Computed values

Calculations on SrMgS4 in I222, orthorhombic with r2SCAN yield a lowest optical-branch frequency at the BZ center (negative for an imaginary mode) of 97.16 1/cm, a one-third of the trace of the high-frequency dielectric tensor of 5.299 and a direction-averaged n(0) of 2.302. Calculations on Fe2PbO4 in Fd-3m, cubic with r2SCAN (remark: not the ground state) yield a lowest optical-branch frequency at the BZ center (negative for an imaginary mode) of 95.78 1/cm. With r2SCAN, we obtain for hafnon (hafnium(IV) silicate) (uniaxial strain ε = -3% along [110]) a lowest optical-branch frequency at the BZ center (negative for an imaginary mode) of 136.3 1/cm, a lattice thermal conductivity at 300 K, averaged over x, y and z of 20.55 W/m·K, a basal-plane (⊥ c) lattice thermal conductivity at T = 300 K of 20.24 W/m·K, a κL along the c axis at 300 K of 21.17 W/m·K and an average lattice thermal conductivity of the isotopically pure crystal at 300 K of 20.69 W/m·K. Measurements on unstrained HfSiO4 (I41/amd) find a thermal conductivity of 11 W/(m K) (polycrystal, 295 K) and a thermal conductivity of 13.3 W/(m K) (polycrystal, 97.6% dense, 303 K, laser flash and hot disk). Calculations on BeZn2S3 in Imm2, orthorhombic (pressurized to 3 GPa) with r2SCAN yield a lowest optical-branch frequency at the BZ center (negative for an imaginary mode) of 92.75 1/cm, a one-third of the trace of the high-frequency dielectric tensor of 5.324 and a direction-averaged n(0) of 2.307.